Calculated properties

Calculations on C1 N3 Nb3 Ta1 (Pmm2) (+0.5% uniaxial strain along [001]) with PET-OMAD-S (machine-learned potential) yield a volume of 10.8 Å³/atom.
Calculations on Ag2 Cu1 Ni1 (P4/mmm) (at 16 GPa) with GGA-PBEsol yield a volume of 12.6 Å³/atom.
Calculations on Au2O3I (R-3m) (at 12 GPa) with GGA-PBEsol yield a lattice constant a of 6.222 Å, a lattice constant c of 15.85 Å, a density of 10.67 g/cm³, a mean distance to the nearest neighbour of 2.136 Å, a shortest distance from O to its first shell of neighbours of 1.999 Å and a longest distance from O to its first shell of neighbours of 2.245 Å.
Calculations on β-MgPd3 (Pm-3m) with GGA-PBEsol yield a density of states within about 0.2 eV of the Fermi level of 0.959 states/eV per atom and a mean Fermi velocity of 3.268 10⁵ m/s.
With GGA-PBEsol, we obtain for Nb1 O4 W1 (Cmmm) a density of states within about 0.2 eV of the Fermi level of 0.474 states/eV per atom.
With LAK, we obtain for ordered AlP0.25As0.75 (Pmm2) (+3% biaxial strain in the (001) plane) a theoretical band gap of 1.91 eV.
When Si0.5Ge0.5 (diamond-type random alloy, Fd-3m) is measured, the highest zone-centre phonon is 490 cm⁻¹ (film, 300 K, Raman scattering). With DFT-LDA, we obtain for ordered Si0.5Ge0.5 (Pmma) (+3% biaxial strain in the (010) plane, other dimensions held) (remark: without LO-TO splitting) a highest zone-center phonon of 448 cm-1.
Calculations on Al1 Cu2 In1 Pt2 (P-6m2) with GGA-PBE yield a volume of 15.0 Å³/atom.
Calculations on a sheet of SnSSe (on the lattice of PtSSe) with r2SCAN meta-GGA (remark: doubtful) yield an ionization potential of 6.22 eV.
With GGA-PBE, we obtain for IrWO5 (Amm2) (+0.8% biaxial strain in the (001) plane) a longest distance from W to its first shell of neighbours of 2.042 Å and a strain normal to the (001) plane of -0.300 %.
Calculations on ZrSn3S8 (R-3m) (+0.8% uniaxial strain along [0001]) with r2SCAN+D3(BJ)-ATM yield a theoretical smallest direct gap of 1.042 eV.
When SiS2 (I-42d) is measured, the volume is 21.34 Å³/atom (diffraction). Calculations on SiS2 (P42/mnm) with GGA-PBEsol yield a volume of 17.1 Å³/atom.
Measurements on MnO2 (pyrolusite, P42/mnm) find a density of 5 g/cm³. With PBE+D3(BJ), we obtain for MnO2 (manganese dioxide) (I41/amd) (remark: not the ground state) a density of 4.625 g/cm³, a mean distance to the nearest neighbour of 1.888 Å, a lattice constant a of 3.733 Å, a lattice constant c of 8.960 Å and a shortest distance from Mn to another atom of 1.888 Å.
Calculations on MnNi2 (I4/mmm) (on the lattice of VNi2) with GGA-PBE yield a theoretical band gap of 0.00 eV.
Calculations on K5 Sb3 Sr2 (I4/mmm) with GGA-PBE (remark: doubtful) yield a hole mass (harmonic mean over directions) of 0.488 m_e.
With r2SCAN meta-GGA, we obtain for Al2 Ga1 In5 N8 (Cm) (-1.2% biaxial strain in the (001) plane) a lattice constant a of 22.39 Å, a lattice constant b of 3.332 Å, a lattice constant c of 5.950 Å, a density of 6.252 g/cm³, a mean distance to the nearest neighbour of 1.992 Å and a shortest distance from In to its first shell of neighbours of 2.091 Å.
With r2SCAN meta-GGA, we obtain for Ni1 Si1 V1 (F-43m) a magnetic moment of 0.33 μB/atom.
Calculations on Ge1 N2 O1 Si1 (Cc) (+1% uniaxial strain along [100]) with GGA-PBE yield a volume of 13.2 Å³/atom.
With MACE-MPA-0 (machine-learned potential), we obtain for Al1 S4 Ta1 (P-6m2) (remark: doubtful: it includes the strain energy of another functional's geometry) a formation energy of -0.67 eV/atom.
Calculations on siegenite (CoNi2S4) (at 12 GPa) with GGA-PBEsol yield a density of states within about 0.4 eV of the Fermi level of 0.441 states/eV per atom.
Experimentally, SiO2 (C2221) has a volume of 15.08 Å³/atom (diffraction). Calculations on SiO2 (silica) (C2221) with r2SCAN meta-GGA yield a volume of 14.9 Å³/atom.
Calculations on Co1 Fe1 Mn1 Pt1 (P4mm) (-2.4% biaxial strain in the (100) plane) with PET-OMat-S (machine-learned potential) yield an energy relative to the unstrained cell of 7.453 meV/atom and a mean in-plane stress, positive in tension of -3.206 GPa.
With GGA-PBEsol, we obtain for Al1 Nb1 O7 Sr3 (I4mm) (+1% biaxial strain in the (001) plane, other dimensions held) an energy relative to the unstrained cell of 2.683 meV/atom and a mean in-plane stress, positive in tension of 3.471 GPa.
Calculations on Ag1 Co4 Fe1 O8 (R3m) with r2SCAN meta-GGA yield a magnetic moment of 0.07 μB/atom.
In the lab, unstrained NiSi2 (cubic, Fm-3m) shows a density of 4.83 g/cm³ (298 K). Calculations on NiSi2 (Fm-3m) (+1.5% biaxial strain in the (001) plane) with GGA-PBE yield a density of 4.689 g/cm³, a mean distance to the nearest neighbour of 2.365 Å, a shortest distance from Si to its first shell of neighbours of 2.365 Å, a longest distance from Si to its first shell of neighbours of 2.365 Å and a strain normal to the (001) plane of -2.083 %.
Calculations on Cu1 Fe1 O6 Sr2 (Fm-3m) (+2.4% uniaxial strain along [111]) with revPBE yield a magnetic moment of 0.34 μB/atom.
With GGA-PBEsol, we obtain for ordered Hf0.5Zr0.5O2 (P-421m) a theoretical smallest direct gap of 3.752 eV.
In the lab, unstrained LaRuSi (P4/nmm) shows a volume of 20.92 Å³/atom (diffraction). With GGA-PBEsol, we obtain for LaRuSi (P4/nmm) (-1.5% biaxial strain in the (001) plane) a volume of 20.4 Å³/atom.
Calculations on LiVS2 (lithium vanadium disulfide) (C2/m) with GGA-PBEsol yield a lattice constant a of 5.807 Å, a lattice constant b of 3.340 Å, a lattice constant c of 6.389 Å, a density of 3.433 g/cm³, a mean distance to the nearest neighbour of 2.423 Å and a β of the conventional cell of 107.8 °.
Calculations on Bi1 O3 Sc1 (Pm-3m) with GGA-PBE yield a theoretical band gap of 0.53 eV.
With DFT-LDA, we obtain for Br1 Mn2 P1 (R3m) a magnetic moment of 0.49 μB/atom.
With optB86b-vdW, we obtain for a two-dimensional crystal of Br4 Co1 Ni1 a theoretical band gap of 0.00 eV.